DFT results

DFT (LDA) run on CaIrB (P-6m2, hexagonal) finished: cell volume per atom = 16.1 Å3/atom
BEEF-vdW run on TaVCo6 (Cmmm, orthorhombic) (remark: doubtful) finished: cell volume per atom = 11.8 Å3/atom
vdW-DF-cx run on SiO2 (P-3m1, trigonal) finished: cell volume per atom = 9.7 Å3/atom [experimental value: SiO2 (P3121): volume = 12.58 Å³/atom (diffraction)]
SOGGA run on Ga5N2As3 (R3m, rhombohedral) finished: cell volume per atom = 17.7 Å3/atom
DFT (LDA) run on famatinite-type Cu3AsSe4 finished: cell volume per atom = 21.2 Å3/atom
PET-MAD-S 1.6 (machine-learned potential) run on TiNbGaC (P63mc, hexagonal) finished: cell volume per atom = 14.0 Å3/atom
rigid-ion Morse (force field) run on MgZn3O4 (R-3m), at 2 GPa finished: cell volume per atom = 9.1 Å3/atom
SOGGA run on Ag2Zn3 (P-3m1) finished: cell volume per atom = 16.7 Å3/atom
CHGNet 0.3.0 (machine-learned potential) run on ordered In0.25Ga0.75P0.25As0.75 (R3m, rhombohedral), +3% uniaxial strain along [1-100] finished: cell volume per atom = 24.3 Å3/atom
DFT (PBEsol) run on Mg4RhNi (I422) finished: cell volume per atom = 17.5 Å3/atom
SevenNet-0+D3(BJ) (machine-learned potential) run on Bi3AsSe6 (R3m, rhombohedral), +1% biaxial strain in the (0001) plane finished: cell volume per atom = 27.0 Å3/atom
hybrid DFT (HSE06) run on AgHg2InS4 (I-42m) finished: cell volume per atom = 25.4 Å3/atom
DFT (LDA) run on TaW2Ti (Imm2, orthorhombic) finished: cell volume per atom = 15.8 Å3/atom
SevenNet-0 (machine-learned potential) run on CuAgGaBO4 (I-4, tetragonal) finished: cell volume per atom = 10.8 Å3/atom
r2SCAN+D4+SOC run on ordered ZnS0.75Se0.25 (P-4m2, tetragonal) finished: cell volume per atom = 20.1 Å3/atom
r2SCAN+D3(BJ) run on ordered CaTiSn0.5Si0.5O5 (C2, monoclinic) finished: cell volume per atom = 12.2 Å3/atom
DFT (PBEsol) run on B1 CdO, +2.4% biaxial strain in the (001) plane finished: cell volume per atom = 13.4 Å3/atom [experimental value: unstrained CdO (Fm-3m): volume = 12.94 Å³/atom (diffraction)]
r2SCAN+SOC run on KCu2NbS4 (Ama2, orthorhombic) finished: cell volume per atom = 23.6 Å3/atom
LAK run on Ba4O3 (P-43m, cubic) finished: cell volume per atom = 32.7 Å3/atom
DFT (PBEsol) run on Mn2CdGe (I4mm) finished: cell volume per atom = 14.5 Å3/atom
DFT (LDA) run on V3AgCu (I4mm, tetragonal) finished: cell volume per atom = 13.0 Å3/atom
rVV10 run on Na3Ba3AsSb2 (P-62m, hexagonal) finished: cell volume per atom = 34.2 Å3/atom
optB88-vdW run on TiPtS4 (P-3m1, trigonal) finished: cell volume per atom = 19.6 Å3/atom
hybrid DFT (HSE06) run on ordered HgS0.25Te0.75 (P3m1, trigonal) finished: cell volume per atom = 33.0 Å3/atom
DFT (PBEsol) run on ordered ZrAgAl0.75Ga0.25 (Imm2, orthorhombic) (remark: doubtful: it relaxed to a cell whose proportions differ from the given one's by over 8%) finished: cell volume per atom = 18.1 Å3/atom
DFT (PBEsol) run on SbTeS (P-1) finished: cell volume per atom = 27.9 Å3/atom
PET-MAD-S 1.6 (machine-learned potential) run on Ca3La3As2PS3 (Cm) finished: cell volume per atom = 26.5 Å3/atom
DFT (PBEsol) run on orthorhombic CaTiO3 (Pnma) finished: cell volume per atom = 11.0 Å3/atom [experimental value: volume = 11.18 Å³/atom (298 K, diffraction)]
DFT (r2SCAN) run on BaGeAs2O8 (C2/m, monoclinic), -3% biaxial strain in the (001) plane finished: cell volume per atom = 13.4 Å3/atom
hybrid DFT (HSE06) run on ZrZnGa2 (P4/mmm, tetragonal), at 1.5 GPa finished: cell volume per atom = 16.5 Å3/atom
CHGNet 0.3.0 (machine-learned potential) run on Cr3Si-type V3Pt, +0.75% uniaxial strain along [110] finished: cell volume per atom = 14.0 Å3/atom [experimental value: unstrained V3Pt (Pm-3n): volume = 13.95 Å³/atom (diffraction)]
DFT (r2SCAN) run on Ba2SiS2Se2 (P21/m, monoclinic) finished: cell volume per atom = 29.1 Å3/atom